When Cd2GeSiP4 in I-4 is calculated with DFT (PBEsol), the volume is 21.5 Å³ per atom.

We ran rVV10 on BiPSe3 in R3m (at 3 GPa) and found that its volume is 24.2 Å³ per atom.

When PdAu4Sn in C2/m (+0.75% biaxial strain in the (010) plane) is calculated with DFT (PBEsol), the volume is 17.4 Å³ per atom.

In experiments on unstrained SiS2 (I-42d), the volume is 21.34 Å³/atom (diffraction). We ran PET-OMat-S+D3(BJ) (machine-learned potential) on HP1-SiS2 in P21/c (+0.8% uniaxial strain along [010]) and found that its volume is 22.3 Å³ per atom.